DFT results

Within r²SCAN, CaPtIr<sub>2</sub>O<sub>6</sub> (#65) (remark: the magnetic order is undecided) is found to have a largest atomic magnetic moment of 0.26 Bohr magnetons, a spontaneous magnetization of 0.12 T, a spin polarization ratio at the Fermi energy (absolute value) of 1 % and a ferromagnetic stabilization energy relative to the lowest competing magnetic order of 0.0 meV per magnetic atom.
MnNiAl2 (P4/mmm) was studied in r²SCAN, where its largest atomic magnetic moment equals 3.00 Bohr magnetons, its spontaneous magnetization equals 0.65 T, its spin polarization ratio at the Fermi energy (absolute value) equals 7 % and its ferromagnetic stabilization energy relative to the lowest competing magnetic order equals 12 meV per magnetic atom. In experiments on Ni0.5Mn0.5Al (alloy, Pm-3m), the saturation moment per atom is 0.385 μB (4 K, vibrating sample magnetometry).
Within r²SCAN, CsFe4Te4 (C2/m) is found to have a largest atomic magnetic moment of 3.10 Bohr magnetons, a spontaneous magnetization of 0.00 T, a spin polarization ratio at the Fermi energy (absolute value) of 0.00 % and a ferromagnetic stabilization energy relative to the lowest competing magnetic order of -138 meV per magnetic atom.
Within r²SCAN+U, ZnMn<sub>3</sub>O<sub>4</sub> (#121) is found to have a largest atomic magnetic moment of 3.99 Bohr magnetons, a spontaneous magnetization of 0.00 T and a ferromagnetic stabilization energy relative to the lowest competing magnetic order of -129 meV per magnetic atom.
Cs2CoSnO4 (I-4) was studied in r²SCAN+U (remark: the magnetic order is undecided), where its largest atomic magnetic moment equals 2.50 Bohr magnetons, its spontaneous magnetization equals 0.00 T and its ferromagnetic stabilization energy relative to the lowest competing magnetic order equals 0.0 meV per magnetic atom.
HfSF (#198) was studied in r²SCAN (remark: the magnetic order is undecided), where its largest atomic magnetic moment equals 0.38 Bohr magnetons, its spontaneous magnetization equals 0.24 T, its spin polarization ratio at the Fermi energy (absolute value) equals 100 % and its ferromagnetic stabilization energy relative to the lowest competing magnetic order equals 5 meV per magnetic atom.
LiCuFeSnS<sub>4</sub> (#82) was studied in r²SCAN+U, where its largest atomic magnetic moment equals 3.44 Bohr magnetons, its spontaneous magnetization equals 0.00 T and its ferromagnetic stabilization energy relative to the lowest competing magnetic order equals -4 meV per magnetic atom.
WOF<sub>2</sub> (#140) was studied in r²SCAN+U (remark: the magnetic order is undecided), where its largest atomic magnetic moment equals 0.94 Bohr magnetons, its spontaneous magnetization equals 0.39 T and its spin polarization ratio at the Fermi energy (absolute value) equals 100 %.
BeV<sub>2</sub>O<sub>4</sub> (#88) was studied in r²SCAN+U, where its largest atomic magnetic moment equals 1.43 Bohr magnetons, its spontaneous magnetization equals 0.00 T and its ferromagnetic stabilization energy relative to the lowest competing magnetic order equals -120 meV per magnetic atom.
Mn<sub>5</sub>Ti<sub>4</sub>O<sub>18</sub> (#12) was studied in r²SCAN+U (remark: the magnetic order is undecided), where its largest atomic magnetic moment equals 2.62 Bohr magnetons, its spontaneous magnetization equals 0.38 T and its ferromagnetic stabilization energy relative to the lowest competing magnetic order equals -8.3 meV per magnetic atom.
RbScTiV<sub>2</sub>O<sub>8</sub> (#8) was studied in r²SCAN+U (remark: the magnetic order is undecided), where its largest atomic magnetic moment equals 0.81 Bohr magnetons, its spontaneous magnetization equals 0.15 T and its ferromagnetic stabilization energy relative to the lowest competing magnetic order equals 0.0 meV per magnetic atom.
Within r²SCAN, CaFeB<sub>4</sub> (#55) is found to have a largest atomic magnetic moment of 1.29 Bohr magnetons, a spontaneous magnetization of 0.00 T, a spin polarization ratio at the Fermi energy (absolute value) of 0.00 % and a ferromagnetic stabilization energy relative to the lowest competing magnetic order of -43 meV per magnetic atom.